Simulation summary

In2AlN3 (space group P-3m1), -1.2% uniaxial strain along [0001] / WC / calculated minimum vertical band gap 1.280 eV
half-Heusler TiCoSb, -1.2% (001) biaxial strain / LDA / calculated minimum vertical band gap 1.802 eV
BN (space group F-43m), -0.5% biaxial strain in the (111) plane / non-SCC DFTB (tight binding) / calculated minimum vertical band gap 8.866 eV [measured: BN (hexagonal (layered), P63/mmc): smallest direct gap = 6.42 eV (film, 300 K, photocurrent excitation spectroscopy)]
MgGeN2 (space group P3m1, trigonal), -0.8% (0001) biaxial strain / PBEsol / calculated minimum vertical band gap 0.268 eV [measured: MgGeN2 (Pna21): band gap = 4.28 eV (film, optical transmittance)]
zinc blende CdSe (space group F-43m, cubic), under 2 GPa / HSE06 / calculated minimum vertical band gap 1.321 eV [measured: CdSe (zincblende, F-43m) at ambient pressure: band gap = 1.7 eV (300 K)]
B1 SrTe / PBEsol / calculated minimum vertical band gap 2.317 eV [measured: smallest direct gap = 3.6 eV (optical spectroscopy)]
GaAlN2 (space group P3m1), +2% biaxial strain in the (11-20) plane / PBE+D3 / calculated minimum vertical band gap 2.420 eV
YBi2O4I (space group P4/mmm, tetragonal) / GW (G0W0 from PBE) / calculated minimum vertical band gap 2.618 eV
AlN, -1% (0001) biaxial strain / HSE06@PBE / calculated minimum vertical band gap 5.771 eV [measured: unstrained AlN (wurtzite, P63mc): band gap = 6.2 eV (300 K, direct)]
Ga2AlP2As (space group I-4m2) / HSE06@PBE / calculated minimum vertical band gap 2.239 eV
ordered In0.5Al0.5N (space group P3m1, trigonal) / PBE0@PBE / calculated minimum vertical band gap 2.707 eV [measured: In0.5Al0.5N (alloy, wurtzite, P63mc): optical gap = 2.56 eV (film, sputtered on sapphire, degenerate n-type 10^20-10^21 cm-3, Burstein-Moss shifted)]
rock salt LiCl (space group Fm-3m, cubic) / GW (G0W0 from PBEsol) / calculated minimum vertical band gap 9.084 eV [measured: band gap = 9.4 eV (rock salt, mostly low-temperature values)]
Ca2PBr (space group R-3m, rhombohedral), lattice parameters set to Ca2PI values / HSE06@PBE / calculated minimum vertical band gap 2.565 eV
ordered Mg0.5Cd0.5Te (space group P-4m2, tetragonal) / HSE06@PBE / calculated minimum vertical band gap 2.279 eV
rock-salt SrS (space group Fm-3m) / PBE / calculated minimum vertical band gap 2.960 eV [measured: smallest direct gap = 4.83 eV (NaCl structure, 2 K, at X)]
Na3As-type Li3P, +1% (0001) biaxial strain / GW (G0W0 from PBE) / calculated minimum vertical band gap 2.976 eV